Computed values

According to Boltzmann equation in r²SCAN, with Ga's mass set to 114.8, GaGeO3 in P-31m, #162 (temperature: 300, mass of: Ga, mass: 114.8) has an orientation-averaged phonon thermal conductivity at 300 K from the Boltzmann transport equation using r²SCAN and a modified mass for one element of 30.14 W m⁻¹ K⁻¹, a maximum directional κL at 300 K from the r2SCAN phonon Boltzmann transport equation with one element's mass modified of 36.01 W m⁻¹ K⁻¹, a minimum over directions of the lattice thermal conductivity κl at 300 K from r2SCAN Boltzmann transport with mass substitution on one element of 18.41 W m⁻¹ K⁻¹, a r2SCAN-BTE phonon thermal conductivity anisotropy factor (highest/lowest direction) at 300 K after changing the atomic mass of one element of 1.96, a r2SCAN BTE isotope-pure κph at T = 300 K, averaged over directions, with one element assigned a different mass of 30.80 W m⁻¹ K⁻¹ and an average phonon linewidth-to-frequency ratio at 300 K from the r2SCAN Boltzmann transport equation with the mass of one element modified of 0.92 %.

According to G₀W₀@r²SCAN, K2SnSb in Pbcm, #57 has a hot-electron lifetime at 2 eV (G0W0) of 4.2 fs, a G0W0 electron inelastic mean free path at 2 eV of 1.4 nm, a G0W0 electron inelastic mean free path at 5 eV of 0.6 nm, a τh at 2 eV (G₀W₀) of 5.5 fs and an inelastic scattering length of holes at 2 eV in the G0W0 approximation of 1.0 nm.

At the DD-r²SCANH with spin-orbit coupling level, Mg2NbN3 in C2/c, #15 shows a calculated Eg of 2.7 eV.

According to r²SCAN, Ni7PtSi8 in P-1, #2 has a ratio of the two largest principal plasma energies (smaller/larger) of 0.94, an integrated solar absorptance A_sol of an optically flat surface of 47 %, a visible light transmission (VLT) at 200 nm film thickness of 0.00 %, a plasmonic FOM (−Re ε/Im ε) at 555 nm of 0.00, a reflectivity R(λ = 555 nm) of 50 % and a reflectivity difference ΔR between polarisations at λ = 555 nm of 6 points.

According to anisotropic Eliashberg theory in r²SCAN, Sc2MgSi2 in P4/mbm, #127 has an anisotropic Eliashberg Tc (r2SCAN, with any spin-orbit correction) of 0.0 K.

At the r²SCAN level, Ni2HfSb in P63/mmc, #194 shows a ρ of 11.15 g/cm^3, an energy above the convex hull of competing phases of 50 meV atom⁻¹, an E_coh of 5.09 eV atom⁻¹ and a density of states at the Fermi energy of 0.66 per eV per atom.

According to r²SCAN, antiperovskite Y3SnC has a magnetization M of 0.0 μB per atom.

At the DD-RSH-CAM level, CaBeO2 in P3121, #152 shows a calculated difference between the lowest direct and fundamental band gaps (E_dir − Eg) in DD-RSH-CAM of 0.22 eV.

According to GGA-PBEsol, Ca4Ni2RuC5 in C2, #5 has an electron-phonon resistivity at 300 K of 103 μΩ-cm.

According to r²SCAN, MgNi4Pt in F-43m, #216 has an incompressibility of 180 GPa.

At the r²SCAN level, Sr5Ta4O15 in P-3m1, #164 shows a G of 63 GPa and a Young's modulus of 164 GPa.

In experiments on Tl2AlF5 (Cmcm), the volume is 19.32 Å³/atom (diffraction). At the r²SCAN level, Tl2AlF5 in P4/mmm, #123 shows a V/N of 18 Å³ per atom.

According to r²SCAN, from the optical spectrum, Fe3Co in P4/mmm has a free-carrier plasma energy of 6.32 eV.

According to r²SCAN with the gap of HSE06, with independent particles, Sr2RhO3 in Immm has a film k at 193 nm of 0.47, a 193 nm refractive index (RI) of the film of 2.03 and a thickness giving an optical density (OD) of 3 at a wavelength of 193 nm of 221 nm.

When Ga2O3 (β, C2/m) is measured, the thermal conductivity is 21 W/(m K). According to Boltzmann equation in PET-MAD, on a structure that the potential relaxed and DFT didn't, Ga2O3 in C2/m, #12 (temperature: 300) has a relative coherence contribution to the lattice thermal conductivity at 300 K (BTE, machine-learned potential) of 1.92 %, a four-phonon scattering fraction for heat-carrying phonons at 300 K (BTE, MLIP) of 5.4 %, a phonon mean-free-path at a normalised accumulated thermal conductivity of 0.5 at 300 K (Peierls–Boltzmann equation, ML interatomic potential) of 51.6 nm, a lattice thermal conductivity κa at 300 K (Boltzmann transport, ML potential) of 10.98 W m⁻¹ K⁻¹, a lattice contribution to the thermal conductivity along b at 300 K (Boltzmann transport, ML interatomic potential) of 20.54 W m⁻¹ K⁻¹ and a κph ∥ c (300 K, BTE, ML potential) of 16.05 W m⁻¹ K⁻¹.

At the HSE level, Hf2ZrN4 in Pnma, #62 shows a magnetization M of 0.0 μB per atom.